Computed values

r2SCAN predicts that WMn₂FeCo₄ (P4/mmm) has a volume per atom of 12.2 A^3/atom.
r2SCAN predicts that RuSi₄P₄ (P1) has a volume per atom of 16.8 A^3/atom.
PBEsol gives Rb₆Fe₂Ge₅As₇ (R3m) a volume per atom of 26.4 A^3/atom.
r2SCAN+D4 predicts that (SBr₂Cl)(SO₃Cl) (P1̄) has a volume per atom of 22.7 A^3/atom.
PBE gives WS₂ (P31m) a volume per atom of 21.7 A^3/atom. In experiments on WS2 (R3m), the volume is 17.74 Å³/atom (diffraction).
r2SCAN gives Zr5PtP (Cc) a volume per atom of 21.2 A^3/atom.
r2SCAN+U predicts that CsMnI₃ (P6₃/mmc) has a volume per atom of 41.7 A^3/atom. When it is measured, the volume is 40.42 Å³/atom (diffraction).
r2SCAN+U gives CuVF₅ (C2/c) a volume per atom of 12.4 A^3/atom.
r2SCAN+rVV10 predicts that Rb2As3 (Fmmm) has a volume per atom of 34.5 A^3/atom.
r2SCAN predicts that YPS (P4/nmm) has a volume per atom of 19.4 A^3/atom.
r2SCAN gives KSbO3 (P-31m) a volume per atom of 16.6 A^3/atom. In experiments on KSbO3 (R-3), the volume is 15.11 Å³/atom (diffraction).
r2SCAN predicts that Ti₄SiC₃ MAX phase has a volume per atom of 11.6 A^3/atom.
r2SCAN predicts that RbYO₂ (R3̄m) has a volume per atom of 17.1 A^3/atom.
r2SCAN gives PSOF₇ (P1) a volume per atom of 16.0 A^3/atom.
r2SCAN predicts that RuTeSe (P2₁3) has a volume per atom of 20.0 A^3/atom.
r2SCAN gives LuTaN (P4/nmm) a volume per atom of 15.4 A^3/atom.
r2SCAN+rVV10 gives TlScTe₂ (R3̄m) a volume per atom of 31.1 A^3/atom.
r2SCAN gives Pd2Ga (Pnma) a volume per atom of 14.6 A^3/atom. In the lab, it shows a volume of 14.54 Å³/atom (diffraction).
vdW-DF-cx gives ZrTiCl (P3̄m1) a volume per atom of 19.9 A^3/atom.
r2SCAN gives RhZrNb₂Se₆ (P6₃22) a volume per atom of 20.7 A^3/atom.
r2SCAN+rVV10 predicts that Ba3Sn2O5(OH)4 (C2) has a volume per atom of 12.0 A^3/atom.
r2SCAN+U predicts that Ba₈Co₈O₂₃ (P6₃/mmc) has a volume per atom of 13.6 A^3/atom.
PBE predicts that LiScSe₂ (R3̄m) has a volume per atom of 20.8 A^3/atom.
r2SCAN+rVV10 gives Hg7O6F2 (C2) a volume per atom of 15.9 A^3/atom.
r2SCAN predicts that RbKBa₂F₆ (P2₁/m) has a volume per atom of 19.4 A^3/atom.
r2SCAN predicts that BaNi₂O₂ (I4₁/amd) has a volume per atom of 16.1 A^3/atom.
r2SCAN gives La₃CuZn₂Sn₃ (P6̄2m) a volume per atom of 26.1 A^3/atom.
r2SCAN+U predicts that Mo3O(P2O7)2 (Pmmn) has a volume per atom of 13.0 A^3/atom.
r2SCAN gives Cr4NiAs5 (C2) a volume per atom of 16.2 A^3/atom.
PBE gives Cs₂Cr₇As₆ (C2/m) a volume per atom of 21.7 A^3/atom.
r2SCAN predicts that NaTiAs (P4/nmm) has a volume per atom of 20.9 A^3/atom.
r2SCAN+rVV10 gives K5CuO2Te (P4/mmm) a volume per atom of 28.1 A^3/atom.